Computed values

As measured, Ca2N (R-3m) has a bulk modulus of 48.9 GPa (powder, synchrotron XRD in a diamond anvil cell without pressure medium). According to B3LYP, Ca2N (R-3m, rhombohedral) has a bulk modulus B0 of 35 GPa.